First-principles data

Calculations on a 2D form of hexagonal InTe in P-6m2 (1 layer) with r2SCAN+D3(BJ) yield an EA of 3.7 eV. Calculations on a (10-10) slab of rhombohedral Sc2CO in R-3m (3.7 Å film) with PBEsol yield a N(E) within ~0.2 eV of E_F of 0.602 states/eV per atom. With rev-vdW-DF2, we obtain for a sheet of 2H-WSSe in P63mc (3 layers) (remark: doubtful) an EA of 3.6 eV. When In (I4/mmm) is measured, the mean surface energy is 0.63 J/m² (generally measured just below the melting point). With PBEsol, we obtain for a (001) slab of fcc In (21.6 Å film) (remark: doubtful: it includes the strain energy of another functional's geometry) a surface formation energy of 0.5 J/m². Experiment gives ZnO (P63mc) a volume of 11.90 Å³/atom (293 K, diffraction). With PBE, we obtain for wurtzite ZnO in P63mc a volume of 12 Å³/atom. When Ba0.5Sr0.5TiO3 (alloy, Pm-3m) is measured, the optical gap is 3.05 eV (film, spin-coated at 5500 rpm on Si(100), annealed 850 C, reflectance Tauc plot). With PBE0, we obtain for cubic BaSrTi2O6 in Fm-3m a calculated band-gap energy of 4.0 eV. Calculations on a 2D form of gray As in R-3m (2 layers) with LDA yield a cleavage energy of 0.6 J/m². Experimentally, bulk SiC (2H, P63mc) has a band gap of 3.2 eV. With HSE06@PBE, we obtain for a (10-10) slab of 2H-SiC in P63mc (10.7 Å film, hydrogen-capped) a calculated band-gap energy of 3.8 eV. With PBE, we obtain for the (11-20) surface of Mg4SiGe in R-3m (6.8 Å film) a calculated band-gap energy of 0.0 eV. With r2SCAN+rVV10, we obtain for the (110) surface of Ru2CoNi in Pmmm (8.4 Å film) (remark: doubtful: it includes the strain energy of another functional's geometry) a surface formation energy of 2.6 J/m². Calculations on vanadium replacing Hf (next to 1 C and 2 N) in orthorhombic Hf4CN in Cmmm (6.25% V) with BLYP yield a N(E) within ~0.4 eV of E_F of 0.520 states/eV per atom. With PBEsol, we obtain for monoclinic Al4Ga2PAs2Sb3 in Pm (remark: doubtful: it includes the strain energy of another functional's geometry) a Ga6PAs2Sb3–Al6PAs2Sb3 mixing energy (Pm endmembers as reference) of 8.474 meV/atom. Calculations on a neutral Ba vacancy in Ba3CaH8 in Pm-3m (48-atom cell, from the pure elements) with PBE yield a ΔE_f of 5.8 eV. Calculations on the (010) surface of Hf2Ti2NbN5 in Imm2 (4.4 Å film) with SevenNet-0 (machine-learned potential) yield a surface formation energy of 1.3 J/m². Calculations on Al replacing Si (next to 4 Si) in trigonal GeSi2 in P3m1 (1 in 16) with HSE06 (remark: doubtful) yield a M_tot per cell of 0.000 μ_B and a maximum site-projected spin moment of 0.000 μ_B. Calculations on orthorhombic PbClI in Pnma with r²SCAN yield a calculated largest eigenvalue gap in the neighborhood of the Fermi level of 3.242 eV and a calculated E_gap (HOMO-LUMO) of 3.242 eV.